DFT results

Within DFT (r2SCAN), Hf1 Mn3 N5 Sr1 (space group R3m) is found to have a cell volume per atom of 12.4 Å3/atom. Ba1 Fe4 Mn1 O8 (space group P-31m) was studied in hybrid DFT (HSE06), where its cell volume per atom equals 13.0 Å3/atom. V2RuAg (space group P4/nmm) was studied in DFT (r2SCAN), where its cell volume per atom equals 14.7 Å3/atom. Within r2SCAN+rVV10, Hf1 Ni1 Te4 (space group P31m) is found to have a cell volume per atom of 26.3 Å3/atom. O6 Ru1 Ti2 (space group P2<sub>1</sub>/c) was studied in DFT (r2SCAN), where its cell volume per atom equals 10.5 Å3/atom. Within r2SCAN+rVV10, Mg2 Sc2 Te5 (space group P-1) is found to have a cell volume per atom of 28.2 Å3/atom. Within DFT (r2SCAN), Eu1 F7 Hf1 (space group P2<sub>1</sub>) is found to have a cell volume per atom of 15.9 Å3/atom. Within DFT (r2SCAN), Mg3 S5 Sr2 (space group Pmn2<sub>1</sub>) is found to have a cell volume per atom of 24.6 Å3/atom. Pb3 Se4 (space group C2) was studied in r2SCAN+rVV10, where its cell volume per atom equals 28.7 Å3/atom. ZnSnWSe5 (space group P-1) was studied in r2SCAN+rVV10, where its cell volume per atom equals 23.7 Å3/atom. Within DFT (r2SCAN), Ge3 Ni1 (space group R-3m) is found to have a cell volume per atom of 17.6 Å3/atom. Within hybrid DFT (HSE06), Ni2V2O7 (space group C2/c) is found to have a cell volume per atom of 13.3 Å3/atom. As measured, Ni2V2O7 (P21/c) has a volume of 11.33 Å³/atom (diffraction). Ir4 Mn9 Pd7 (space group P4/m) was studied in DFT (r2SCAN), where its cell volume per atom equals 14.3 Å3/atom. Ru1 Sb1 Tc5 (space group P2<sub>1</sub>/m) was studied in DFT (r2SCAN), where its cell volume per atom equals 14.9 Å3/atom. Bi1 O5 Sc2 (space group P2<sub>1</sub>/c) was studied in r2SCAN+rVV10, where its cell volume per atom equals 12.6 Å3/atom. Within r2SCAN+rVV10, As2 Ge1 Mg1 (space group P3m1) is found to have a cell volume per atom of 23.4 Å3/atom. Cu1 Hf1 O3 (space group Pc) was studied in DFT (r2SCAN), where its cell volume per atom equals 10.9 Å3/atom. Within DFT (r2SCAN), C1 Mg1 N2 Zr2 (space group R3m) is found to have a cell volume per atom of 12.9 Å3/atom. O5 Pt1 Zn3 (space group Pmn2<sub>1</sub>) was studied in DFT (r2SCAN), where its cell volume per atom equals 11.5 Å3/atom. Within DFT (r2SCAN), Co7 P25 (space group R-3) is found to have a cell volume per atom of 14.5 Å3/atom. Ge2 N5 V1 Y2 (space group P2<sub>1</sub>) (NM calculation) was studied in DFT (r2SCAN), where its cell volume per atom equals 14.3 Å3/atom. TaCoAs2 (space group Pnma) was studied in r2SCAN+rVV10, where its cell volume per atom equals 15.3 Å3/atom. S (space group P3121) was studied in r2SCAN+rVV10, where its cell volume per atom equals 24.8 Å3/atom. As measured, S (Fddd) has a volume of 26.15 Å³/atom (293 K, diffraction). Au2 P11 (space group C2/m) (NM calculation) was studied in r2SCAN+rVV10, where its cell volume per atom equals 20.0 Å3/atom. Mo7 Si3 (space group Cmmm) was studied in DFT (r2SCAN), where its cell volume per atom equals 14.4 Å3/atom. Within DFT (r2SCAN), Fe3 Si4 Th2 (space group Cmcm) is found to have a cell volume per atom of 16.7 Å3/atom. Rh1 S1 Sb1 Te2 (space group Pnma) was studied in vdW-DF3-opt2, where its cell volume per atom equals 24.4 Å3/atom. Cu2HfRuS5 (space group I-4) was studied in r2SCAN+rVV10, where its cell volume per atom equals 17.6 Å3/atom. Within DFT (r2SCAN), H2 Mn1 N6 V11 (space group Cm) is found to have a cell volume per atom of 9.4 Å3/atom. Ga1 O6 Sr2 Ta1 (space group I4/m) was studied in DFT (r2SCAN), where its cell volume per atom equals 12.3 Å3/atom. When Ga1 O6 Sr2 Ta1 (I4/m) is measured, the volume is 12.27 Å³/atom (298 K, diffraction). Within r2SCAN+rVV10, O5 Sn3 Te1 (space group P-1) is found to have a cell volume per atom of 15.9 Å3/atom. Ir1 Te1 Th2 (space group P6<sub>3</sub>/mmc) was studied in r2SCAN+rVV10, where its cell volume per atom equals 29.2 Å3/atom.